Simulation summary

- trigonal SnSi2 (P3m1): MACE-MPA-0 (machine-learned potential) formation energy 0.14 eV per atom
- orthorhombic In3Ga2P3As2 (Imm2), under biaxial strain of +1% in the (001) plane, other dimensions fixed: SevenNet-l3i5 (machine-learned potential) energy relative to the unstrained cell 2.171 meV/atom, mean in-plane stress, positive in tension 1.352 GPa
- sinoite (disilicon dinitride oxide): MACE-MPA-0+D3(BJ) (machine-learned potential) volume 11.9 Å³ per atom [observed: volume = 11.82 Å³/atom (diffraction)]
- hexagonal Au3Sn (P-6m2): AM05 volume 19.0 Å³ per atom
- orthorhombic Al3O4 (Imma): r²SCAN+rVV10 volume 9.5 Å³ per atom
- tetragonal HfNbO4 (P-4m2): RPBE density of states within about 0.2 eV of the Fermi level 0.675 states/eV per atom
- orthorhombic Cs3Mn2CrF12 (Amm2): GGA-PBEsol formation energy -2.66 eV per atom
- monoclinic HfPtS4 (P2/m), under biaxial strain of -1% in the (100) plane: vdW-DF-C09 lowest optical phonon at the zone centre (negative if imaginary) -85.76 cm⁻¹
- orthorhombic CdZnSnO4 (Imma): SevenNet-0 (machine-learned potential) volume 13.4 Å³ per atom
- tetragonal ordered SnS0.2Te0.8 (I4/mmm), pressure: 1.5 GPa: GGA-PBE volume 30.4 Å³ per atom
- orthorhombic ordered Zr0.75Ti0.25O2 (Pmmm): r²SCAN volume 10.6 Å³ per atom
- hexagonal ScGa3C3 (P-6m2): GGA-PBEsol volume 13.7 Å³ per atom